CsRbCaBr4 [I4mm], on the lattice of CsRbCaCl4 by r2SCAN → computed direct band gap 5.181 eV
scheelite-type ScVO4 [I41/a], -1% biaxial strain in the (110) plane by r²SCAN+D3(BJ)-ATM → computed direct band gap 2.676 eV; vs experiment: unstrained ScVO4 (I41/amd): optical gap 3.49 eV (77 K, lowest band of the luminescence excitation spectrum)